DFT results

[HSE06] Br₄ORb₆ (space group R3̄c, #167): calculated E_gap = 2.79 eV
[r²SCAN] Ni₃S₃Tl (space group P6₃/m, #176): calculated E_gap = 0.00 eV
[HSE06] BaGe₇P₁₂ (space group R3̄, #148): calculated E_gap = 0.98 eV [measured: band gap = 1.6 eV (powder, diffuse reflectance)]
[HSE06] Ge₂MnSe₄ (space group P1̄, #2): calculated E_gap = 1.11 eV
[r2SCAN+rVV10] CoNd₂Sb₄ (space group P4̄m2, #115) (remark: 4f levels left out): calculated E_gap = 0.00 eV
[r²SCAN] Mn₃₁N₃₂V (space group I4/mmm, #139): calculated E_gap = 0.00 eV
[r²SCAN] Ba₃Dy₂O₆ (space group I4/mmm, #139) (remark: 4f levels left out): calculated E_gap = 3.06 eV
[r²SCAN] CsLuS₃Zn (space group Cmcm, #63): calculated E_gap = 3.11 eV